DFT results

Ni2Sc2Te5 (space group P2_1/m) was studied in r2SCAN+rVV10, where its ρ_calc equals 6.04 g/cc, its energy relative to competing phases equals 73 meV atom⁻¹, its atomization energy per atom equals 4.24 eV atom⁻¹ and its DOS at the Fermi level equals 0.35 per eV per atom. Within r2SCAN+DMFT at 600 K with a fixed double counting, Ni11Ir (space group P4/mmm) (double counting: fixed, bands: r2scan, kelvin: 600) is found to have a percentage of magnetic-ion-derived states at the poorer edge of the DMFT gap Eg, reported as 0 if Eg is zero or set by a wide band of 0.00 %. Within r2SCAN meta-GGA, Ni3IrSb8 (space group P2/m) is found to have a bulk elastic modulus of 102 GPa. Within r2SCAN meta-GGA, Li2B3O4N (space group I-4m2) is found to have a bulk elastic modulus of 211 GPa. Within r2SCAN+rVV10, Na2ZrI6 (space group P-31m) is found to have a ρ_calc of 4.45 g/cc and an atomization energy per atom of 3.09 eV atom⁻¹. LiTiHF6 (space group P1) was studied in r2SCAN meta-GGA, where its theoretical band-gap energy equals 5.05 eV. The (331) surface plane of Tl2Ni2O7 (space group Fd-3m) (no spin) was studied in r2SCAN meta-GGA (remark: may be polar), where its surface energy equals 1.26 J m-2. Within r2SCAN meta-GGA, MnCo4Si3 (space group P4/mmm) is found to have a net magnetization of 0.88 Bohr magnetons per atom. Within r2SCAN meta-GGA, CaRuInGe2 (space group P21/m) is found to have a ρ_calc of 6.41 g/cc, an energy relative to competing phases of 68 meV atom⁻¹, an atomization energy per atom of 4.13 eV atom⁻¹ and a DOS at the Fermi level of 0.32 per eV per atom. Within r2SCAN meta-GGA, MnCo3Ga12 (space group Amm2) is found to have an E_f of -0.17 eV atom⁻¹. Within r2SCAN meta-GGA, tellurium(VI) oxide (space group Fd-3m) is found to have a modulus of rigidity (G) of 99 GPa and an E-modulus of 236 GPa. Within r2SCAN+rVV10, Cu3SF (space group P-62c) is found to have a ρ_calc of 5.70 g/cc and an atomization energy per atom of 3.88 eV atom⁻¹. K4CaRhNb4O15 (space group P4/m) was studied in SCAN (remark: the magnetic order is undecided), where its net magnetization equals 0.04 Bohr magnetons per atom. Within r2SCAN+rVV10, Cr2SnSe5 (space group P2_1/m) is found to have a ρ_calc of 5.74 g/cc, an energy relative to competing phases of 35 meV atom⁻¹, an atomization energy per atom of 3.71 eV atom⁻¹ and a DOS at the Fermi level of 0.18 per eV per atom. MnN2 (space group Pa-3) was studied in r2SCAN meta-GGA, where its volume per atom equals 8.6 Å³ per atom. Within r2SCAN meta-GGA, ScMnSi (space group P-62m) is found to have a modulus of rigidity (G) of 74 GPa and an E-modulus of 178 GPa. Cs3Li2I5 (space group Pnma) was studied in r2SCAN meta-GGA, where its volume per atom equals 45.4 Å³ per atom. Within r2SCAN meta-GGA, V12Ni3Ga4N4S (space group R3) is found to have an E_f of -0.78 eV atom⁻¹. dicopper selenide (space group P4_32_12) was studied in r2SCAN meta-GGA, where its ρ_calc equals 6.98 g/cc, its energy relative to competing phases equals 64 meV atom⁻¹ and its atomization energy per atom equals 3.53 eV atom⁻¹. In experiments on Cu2Se (phase not stated), the density is 6.75 g/cm³ (303 K) and the cohesive energy is 3.34 eV per atom (heats of formation). Ba2NiAlN3 (space group Pca2_1) was studied in r2SCAN+rVV10, where its volume per atom equals 17.6 Å³ per atom. The (110) surface plane of FeRhIn6 (space group Pmn2_1) was studied in DFT (PBEsol), where its surface energy equals 1.06 J m-2. nickelous fluoride (space group Pbcn) was studied in r2SCAN+U, where its E_f equals -2.30 eV atom⁻¹. Measurements on NiF2 (P42/mnm) find a formation enthalpy of -157.2 kcal/mol (298 K). Within r2SCAN+rVV10, Mn3ZrS5 (space group C2/m) is found to have a largest local moment of 4.27 μB and an energy of the lowest non-ferromagnetic order relative to the ferromagnetic state of -85 meV per magnetic atom. lithium superoxide (space group Cccm) was studied in HSE06 hybrid DFT, where its largest local moment equals 0.30 μB and its magnetization equals 0.00 T. The (10-10) surface plane of FeRu (space group P-6m2) was studied in r2SCAN meta-GGA, where its surface energy equals 2.52 J m-2. Within r2SCAN meta-GGA, Fe2OsAl (space group Pmmm) is found to have a net magnetization of 0.00 Bohr magnetons per atom. The (01-15) surface plane of Cs3AgI2 (space group P-3m1) was studied in r2SCAN meta-GGA, where its work function Φ equals 2.03 eV. Within r2SCAN+rVV10, Al2SeF4 (space group P2/m) is found to have an E_f of -3.17 eV atom⁻¹. Cs8Rb4TiPb5Sn3S4 (space group P1) was studied in r2SCAN+rVV10, where its volume per atom equals 43.1 Å³ per atom. monoclinic Ga2S3 (space group Cc) was studied in r2SCAN meta-GGA, where its volume per atom equals 22.0 Å³ per atom. Experiment gives it a volume of 21.34 Å³/atom (294 K, diffraction). ZrCoRhIn (space group F-43m) was studied in r2SCAN meta-GGA, where its net magnetization equals 0.00 Bohr magnetons per atom. Within the RPA on the spins' coupling (on r2SCAN+U's orbitals), KLaTc2O6 (space group Cmmm) is found to have an energy of antiparallel relative to parallel spins in the random phase approximation of -356 meV per magnetic atom.